When undoped CaMoO4 (tetragonal scheelite, I41/a) is measured, the band gap is 3.79 eV (powder, UV-vis diffuse reflectance). According to optB86b-vdW, a Na_Ca center in powellite (calcium molybdate) (sublattice concentration 1/8) has a computed width of the largest electronic gap close to EF of 3.394 eV and a computed gap between the highest occupied and lowest unoccupied levels of 0.000 eV.
According to DFT-PBEsol, monoclinic TaNi4Ga [C2/m] has a cell volume per atom of 12 Å³ per atom.